First-principles data

L12 Ni3Si, at 2.5 GPa by r2SCAN → atomic volume 10.3 Å³ per atom
cubic perovskite NdCoO3 (Pm-3m) by PBE (remark: not the ground state) → atomic volume 10.9 Å³ per atom; vs expt.: volume = 10.72 Å³/atom (diffraction)
Ti2PtNiSi2 (Pmn21), -1.5% biaxial strain in the (010) plane by SevenNet-l3i5 (machine-learned potential) → atomic volume 14.0 Å³ per atom
Rb4TiPtBr12 (P-3m1), -0.8% biaxial strain in the (0001) plane by PBEsol → CBM effective mass 0.73 m₀
Cs2CdPbBr6 (Fm-3m), -1% biaxial strain in the (001) plane by HSE06 → calculated direct band gap 3.507 eV
L12 TiPt3 (Pm-3m) by PET-OMAD-S (machine-learned potential) → atomic volume 14.8 Å³ per atom; vs expt.: volume = 14.80 Å³/atom (diffraction)
MnFeGa2F10 (C2/m), +3% biaxial strain in the (001) plane by MACE-MPA-0 (machine-learned potential) → atomic volume 14.0 Å³ per atom
rhombohedral graphite (C) by GFN1-xTB (tight binding) → C44 1.07 GPa
SrAu2 (P6/mmm) by PBE → Debye temperature Θ_D from the average sound velocity 144.3 K
Ni3PO4F3 (R3) by r2SCAN → net spin moment 0.00 μ_B/atom
cubic RbPbBr3, at 2 GPa by WC → calculated direct band gap 1.313 eV
TaSi5C6 (Pm) by BLYP (remark: doubtful: it includes the strain energy of another functional's geometry) → formation energy per atom -0.11 eV/atom
tetragonal BaTiO3, -0.5% biaxial strain in the (100) plane by MACE-MPA-0 (machine-learned potential) → atomic volume 13.4 Å³ per atom; vs expt.: unstrained BaTiO3 (P4mm): volume = 12.86 Å³/atom (diffraction)
Na4FeO3 (Cc), +2% uniaxial strain along [001] by r2SCAN → largest atomic spin magnetic moment 3.494 μB, energy relative to the unstrained structure 1.251 meV/atom, uniaxial stress σ (positive in tension) 1.212 GPa
Pd2Si (P63/mmc), at 20 GPa by PET-OMAD-S (machine-learned potential) → atomic volume 12.7 Å³ per atom; vs expt.: Pd2Si (P-62m) at ambient pressure: volume = 13.94 Å³/atom (diffraction)
Sc3SbTe6 (R3m) by rev-vdW-DF2 → formation energy per atom -0.93 eV/atom
LaMnZn2 (P4/mmm) by r2SCAN → near-Fermi-level density of states (DOS, window half-width ≈ 0.2 eV) 0.670 states/eV per atom, mean Fermi velocity ⟨v_F⟩ 4.308 10⁵ m/s, spin polarization near the Fermi level -3.42 %, largest atomic spin magnetic moment 3.792 μB
Mn3Fe3Pb2 (P-6m2) by r2SCAN (remark: doubtful: it includes the strain energy of another functional's geometry) → formation energy per atom 0.39 eV/atom
BaSrMn2O5 (Pmc21), spins alternating (010) planes by PBEsol → calculated direct band gap 0.494 eV
zinc-blende GaBi (F-43m), at 2 GPa by PBE (remark: without LO-TO splitting) → top zone-centre optical mode 182 cm⁻¹
Ti3NbCo8 (R3m) by PBEsol → formation energy per atom -0.31 eV/atom
Pb2CdSe3 (Immm) by PET-OMat-S (machine-learned potential) → Hill shear modulus 20.18 GPa, Hill-averaged Young's modulus 53.07 GPa, Poisson's ratio (Voigt–Reuss–Hill average) 0.315, longitudinal wave velocity of the polycrystalline aggregate 3.141 km/s, polycrystalline shear wave velocity 1.633 km/s, Debye temperature Θ_D from the average sound velocity 179.3 K
Al2AsSb (P3m1) by SevenNet-0 (machine-learned potential) → Hill shear modulus 22.21 GPa, Hill-averaged Young's modulus 58.83 GPa, C11 80.05 GPa, C12 41.88 GPa, C13 38.14 GPa, C33 109.2 GPa
Ti2Mn2CdGe7 (I-4m2) by PBE → formation energy per atom -0.09 eV/atom
CrHf4NbN6 (P-3m1), -1.2% uniaxial strain along [0001] by HSEsol → largest atomic spin magnetic moment 2.360 μB
cubic perovskite SrRuO3, at 2.5 GPa by PBEsol (remark: doubtful) → net spin moment 0.28 μ_B/atom; vs expt.: SrRuO3 (GdFeO3-type orthorhombic perovskite, Pnma) at ambient pressure: saturation moment per atom = 0.32 μB (approximate)
HfSnSi2O8 (I-4m2), -1.2% biaxial strain in the (001) plane by MACE-MPA-0 (machine-learned potential) → frequency of the lowest Γ-point optical mode (negative values denote imaginary frequencies) 127.3 cm⁻¹
GaAlNAs (P3m1), -0.8% biaxial strain in the (0001) plane by PET-MAD-S 1.6 (machine-learned potential) → atomic volume 16.3 Å³ per atom
MnCo3 (Pm-3m), on the lattice of IrCo3 by PET-OMat-S (machine-learned potential) (remark: without LO-TO splitting) → top zone-centre optical mode 253 cm⁻¹
W2As3 (C2/m), -0.8% uniaxial strain along [100] by PBE → atomic volume 17.7 Å³ per atom
L12 Fe3Al (Pm-3m) by SevenNet-l3i5 (machine-learned potential) (remark: without LO-TO splitting) → top zone-centre optical mode 351 cm⁻¹
fluorite-type PtAl2 by MACE-MPA-0 (machine-learned potential) → atomic volume 17.4 Å³ per atom; vs expt.: volume = 17.20 Å³/atom (diffraction)